r²SCAN run on Na3NbO8 [I-42m] (remark: doubtful: it includes the strain energy of another functional's geometry) finished: formation energy from the elements = -1.44 eV atom⁻¹
rev-vdW-DF2 run on MnPTe₃ [C2] finished: formation energy from the elements = 0.00 eV atom⁻¹
PET-OMAD-S (machine-learned potential) run on beta-Si₃N₄ finished: formation energy from the elements = -1.25 eV atom⁻¹; vs measured: formation enthalpy = -828 kJ/mol (powder, 298.15 K, fluorine combustion calorimetry)
r²SCAN run on GeSi₃O₈ [Cmmm] (remark: doubtful: it includes the strain energy of another functional's geometry) finished: formation energy from the elements = -2.63 eV atom⁻¹
GGA-PBEsol run on magnesium nickel sulfide MgNi₄S₆ [R3̄] finished: formation energy from the elements = -0.50 eV atom⁻¹
PET-MAD-S 1.6 (machine-learned potential) run on Si3Ge7 [Cm] finished: formation energy from the elements = 0.00 eV atom⁻¹
GGA-PBEsol run on WSiC₂ [P3m1] finished: formation energy from the elements = 0.26 eV atom⁻¹
GGA-PBEsol run on scandium indium aluminum nitride Sc₂InAlN₄ [R3̄m] finished: formation energy from the elements = -1.26 eV atom⁻¹
SevenNet-0 (machine-learned potential) run on Cd₃SSe₂ [Cm] finished: formation energy from the elements = -0.63 eV atom⁻¹
MACE-MPA-0+D3(BJ) (machine-learned potential) run on MgZnSe2 [P-4m2] finished: formation energy from the elements = -0.96 eV atom⁻¹
SCAN run on gallium aluminum oxide GaAl₃O₆ [R32], ordered, space group R32, 38% unlike pairs (remark: doubtful: it includes the strain energy of another functional's geometry) finished: formation energy from the elements = -3.08 eV atom⁻¹
LDA run on Ga₈N₅P₃ [P3m1] (remark: doubtful: it includes the strain energy of another functional's geometry) finished: formation energy from the elements = -0.35 eV atom⁻¹